Calculated properties

compound; symmetry; system; theory; cell volume per atom [Å³/atom]; experiment
Ti₂Mo₂CN; I4̄m2, no. 119; -; GGA-PBE; 12.8; -
zinc-blende InP; -; under 4 GPa; Vashishta (force field); 24.1; InP (F-43m) at ambient pressure: volume = 25.27 Å³/atom (diffraction)
Pd3Rh; Pm-3m; -; r2SCAN+rVV10; 14.5; -
AlPS₄; I4̄, no. 82; -; GGA-PBEsol; 22.0; AlPS4 (P222): volume = 23.99 Å³/atom (diffraction)
ordered Zn₀.₇₅Cd₀.₂₅Se; Cm, no. 8; -; PET-OMAD-S (machine-learned potential); 23.8; -
Sr2AsI; R-3m; -; GGA-PBEsol; 34.8; -
Ca₂N; R3̄m, no. 166; under 2 GPa; GGA-PBEsol; 22.0; Ca2N (R-3m) at ambient pressure: volume = 24.02 Å³/atom (298 K, diffraction)
fluorite-type LaH2; Fm-3m; -1.5% biaxial strain in the (001) plane; PET-MAD-S 1.6 (machine-learned potential); 15.0; unstrained LaH2 (Fm-3m): volume = 15.00 Å³/atom (diffraction)
vacancy-ordered double perovskite Cs₂PtBr₆; Fm3̄m, no. 225; -; GGA-PBEsol; 33.3; -
Hg2SSe; P3m1; -; DFT-LDA; 26.3; -
CrB-type NiB; -; -; CHGNet 0.3.0 (machine-learned potential); 8.0; volume = 8.02 Å³/atom (diffraction)
TaSiC₂; P4̄m2, no. 115; -; vdW-DF-cx; 12.3; -
cubic BAs; F4̄3m, no. 216; under biaxial strain of -1.5% in the (001) plane; PET-OMat-S (machine-learned potential); 13.7; unstrained BAs (F-43m): volume = 13.63 Å³/atom (diffraction)
YB₆; Pm3̄m, no. 221; under 7.5 GPa; PET-OMAD-S (machine-learned potential); 9.2; -
w-BN; P6₃mc, no. 186; under 16 GPa; PET-OMAD-S (machine-learned potential); 5.6; BN (F-43m) at ambient pressure: volume = 5.91 Å³/atom (diffraction)
Mg3Sb2; P-3m1; -3% biaxial strain in the (0001) plane; SevenNet-l3i5+D3(BJ) (machine-learned potential); 24.6; unstrained Mg3Sb2 (P-3m1): volume = 26.18 Å³/atom (diffraction)